First-principles data

crystal  space group  case  method  remark  maximum zone-center phonon frequency (no LO-TO splitting) [1/cm]  experiment
niobium arsenide  #109  (110) plane strained biaxially by -2%  vdW-DF3-opt2  without LO-TO splitting  299  unstrained NbAs (body-centred tetragonal, non-centrosymmetric (C4v), I41md): highest zone-centre phonon = 275 cm⁻¹ (single crystal, 300 K, Raman spectroscopy)
Al₃P₂Sb  #119  uniaxial strain ε = +2% along [001]  r2SCAN  without LO-TO splitting  423  -
K₃LuBi₂O₈  #164  -  PBEsol  without LO-TO splitting  731  -
tin nitride  #62  at the lattice parameters of Zr₃N₄  r2SCAN  without LO-TO splitting  735  -
BaMnGa₂Ge  #123  biaxially strained by +2.4% in the (100) plane, cell otherwise fixed  MACE-MPA-0 (machine-learned potential)  without LO-TO splitting  252  -
MgLaCuGa₂  #119  -  MACE-MPA-0 (machine-learned potential)  without LO-TO splitting  246  -
Ga3SbNAs3  Pmm2  on the lattice of Ga3AlNAs3  PET-OMat-S (machine-learned potential)  without LO-TO splitting  398  -
D022 tantalum trialuminide  -  (001) plane strained biaxially by +2%  MACE-MPA-0 (machine-learned potential)  without LO-TO splitting  326  -
Sn₂Si₂CGe₃  #38  uniaxial strain ε = -4.5% along [001]  LDA  without LO-TO splitting  538  -
CrB-type yttrium monosilicide  -  (100) plane strained biaxially by +1.5%  MACE-MPA-0 (machine-learned potential)  without LO-TO splitting  275  -
LaIn₂AuO₆  #2  -  r2SCAN  without LO-TO splitting  615  -
SiGe₉  #119  uniaxial strain ε = +1.6% along [110]  HSE06  without LO-TO splitting  400  -
MgYPdRh  #216  -  LDA  without LO-TO splitting  259  -
SbRh3  Pm-3m  +2.4% biaxial strain in the (001) plane  PET-OMat-S (machine-learned potential)  without LO-TO splitting  203  -
Ag2P2O7  C2/m  -  HISS  without LO-TO splitting  1195  -
Hg₂AlBiO₆  #146  at the lattice parameters of Cd₂AlBiO₆  r2SCAN  without LO-TO splitting  628  -